Calculated properties

## Nb2VC2, (001)-cut slab, approximately 11 Å thick, indexed in the ordered unit cell, with Cr on the outermost V sites
DFT (PBEsol) results
work function: 3.8 eV

## Ga2Al5P7 (R3m), Se substituting for P (site 5 of 7), 1 in 21
r2SCAN meta-GGA results
remark: doubtful
net spin moment of the cell: 0.213 μB
largest spin moment on one atom: 0.006 μB

## Hf3Ti5Si8 (Pm, No. 6), Al_Si (site 7 of 8), 6.25% Al doping
r2SCAN meta-GGA results
lattice constant a: 6.677 Å
lattice constant b: 3.690 Å
lattice constant c: 10.21 Å
mean distance from the doped site to its 9 nearest neighbours: 2.669 Å
change in volume per atom: 0.794 %

## RbAuSe (Cmcm), (100) surface, 13.5 Å film
r2SCAN meta-GGA results
theoretical smallest direct gap: 2.160 eV

## CaPdF5 (C2/c)
DFT (PBEsol) results
shear modulus (Hill average): 25.12 GPa
Young's modulus (Hill average): 67.87 GPa
Poisson's ratio (Hill average): 0.351

## Pd8Cu2In (C2/m, No. 12), (1 0 0) facet, film thickness 13.2 Å
r2SCAN meta-GGA results
mean distance to the nearest neighbour: 2.627 Å
distance between the film's outermost nuclei: 12.11 Å
shortest distance between two atoms: 2.500 Å

## CaHF (Pmc21)
r2SCAN meta-GGA results
mean electron mass: 1.26 m_e

## Lu2SeS (P4/mmm, No. 123)
DFT-LDA results
remark: doubtful: it includes the strain energy of another functional's geometry
energy of mixing from LuS and LuSe in the Fm-3m structure: 29.21 meV/atom

## AgAl5 (P3m1, No. 156), v_Al^× (site 2 of 10), 48-atom cell, Al-rich growth conditions
MACE-MPA-0 (machine-learned potential) results
defect formation energy: 0.5 eV

## Gd3Ni3AlGa2 (Amm2)
DFT (PBEsol) results
net moment: 2.4 μB/atom

## Al4AsSb3 (I-42m, No. 121), v_As^×, periodic cell with 32 atoms
DFT (PBEsol) results
theoretical gap between filled and empty levels: 0.000 eV

## InGaS2 (C2/m, No. 12)
PBEsol+D3 results
hole mass (harmonic mean over directions): 0.325 m_e

## In2Al3P3S3 (Pmm2, No. 25)
TASK results
mean electron mass: 0.49 m_e

## AlBrI2 (Cm, No. 8), Al_i^×, periodic cell with 36 atoms
DD-r2SCANH results
remark: doubtful
theoretical widest gap near the Fermi level: 1.998 eV

## Y2InP (R-3m, No. 166), (11-20) facet, film thickness 7.7 Å
HSE06 hybrid DFT results
remark: doubtful: it includes the strain energy of another functional's geometry
surface energy: 1.2 J/m2

## YScTa2Ir4SbP3 (Pm, No. 6)
PET-OMAD-S (machine-learned potential) results
shear modulus (Hill average): 55.69 GPa
Young's modulus (Hill average): 149.2 GPa
highest zone-centre vibration of the computed cell: 317.6 cm⁻¹
energy of mixing from YScTa2Ir4Sb4 and YScTa2Ir4P4 in the Pm structure: 16.20 meV/atom
Poisson's ratio (Hill average): 0.339
longitudinal speed of sound in a polycrystal: 4.533 km/s

## Pt4Ni5 (C2/m, No. 12), (1 1 0) facet, film thickness 6.7 Å
r2SCAN meta-GGA results
theoretical band gap: 0.0 eV

## Cr5MnSi2 (P-4m2)
r2SCAN meta-GGA results
lattice constant a: 4.462 Å
lattice constant c: 4.471 Å

## lead cyanamide (PbCN2) (Pnma, No. 62)
r2SCAN+rVV10 results
lattice constant a: 5.543 Å
lattice constant b: 3.826 Å
lattice constant c: 11.71 Å
density: 6.613 g/cm³
mean distance to the nearest neighbour: 1.510 Å
mean spacing of the layers: 5.854 Å
expt.: a = 5.555, b = 3.868, c = 11.754 Å (293 K, powder XRD, on the paper's own axes), density 6.8 g/cm³

## Mg5Zn (P4/mmm, No. 123), (1 1 0) facet, film thickness 6.7 Å
rev-vdW-DF2 results
remark: doubtful: it includes the strain energy of another functional's geometry
surface energy: 0.8 J/m2

## Nb6WCN6 (Cm, No. 8), P_N (site 3 of 6), substitution level 1/12
BEEF-vdW results
density of states within about 0.4 eV of the Fermi level: 0.167 states/eV per atom

## Hg8SeTe7 (Pmm2, No. 25), Al_Hg (site 1 of 6), 12.5% Al doping
r2SCAN meta-GGA results
lattice constant a: 4.616 Å
lattice constant b: 9.191 Å
lattice constant c: 13.08 Å
mean distance from the doped site to its 4 nearest neighbours: 2.701 Å
change in volume per atom: -0.404 %

## body-centered tetragonal niobium dioxide (I41/a, No. 88), v_Nb^× (site 1 of 2), 48-atom cell, Nb-rich growth conditions
r2SCAN meta-GGA results
remark: doubtful
defect formation energy: 3.2 eV

## Hf2VC3 (P-3m1, No. 164)
PET-OMat-S (machine-learned potential) results
bulk modulus: 248 GPa

## SrCoAsO6 (P312, No. 149)
r2SCAN+rVV10 results
net moment: 0.2 μB/atom

## Ta2WS5Se (Cm, No. 8), ultrathin sheet, 1-layer
DFT-LDA results
density of states within about 0.2 eV of the Fermi level: 0.582 states/eV per atom

## Sr2CaPt7Al2 (C2/m, No. 12), Zn_Al, substitution level 1/6
DFT (PBEsol) results
density of states within about 0.4 eV of the Fermi level: 0.421 states/eV per atom

## Cu4In3GaO8 (P2/m), neutral O vacancy (site 2 of 4), 32-atom cell, from the pure elements
SevenNet-l3i5+D3(BJ) (machine-learned potential) results
defect formation energy: 4.0 eV

## SrGaAlSe4 (P4/nbm, No. 125), (1 0 1) facet, film thickness 4.8 Å
r2SCAN+rVV10 results
theoretical band gap: 2.8 eV

## Sr2Pt3Zn6 (P-62m, No. 189), (10-10) facet, film thickness 13.3 Å
r2SCAN+SOC results
remark: doubtful: it includes the strain energy of another functional's geometry
surface energy: 1.0 J/m2

## FrAsSe3 (P21)
r2SCAN meta-GGA results
mean electron mass: 0.73 m_e

## In3Te (P4/mmm, No. 123), (1 1 0) facet, film thickness 8.3 Å
r2SCAN meta-GGA results
surface energy: 0.3 J/m2